formula  symmetry  case  experiment  functional  remark  result
alpha-bismuth iron oxide  -  +3% uniaxial strain parallel to [0001]  BiFeO3 (perovskite): saturation moment per atom = 0.01 μB (in a saturating field, 5 K, weak ferromagnetism of canted antiferromagnet, epitaxial film, SQUID magnetometry)  LDA  not the ground state  magnetic moment per atom 0.87 μB per atom
rock salt silver monobromide  Fm-3m  -  volume = 24.07 Å³/atom (diffraction)  PW91  -  average volume per atom 25.0 A^3/atom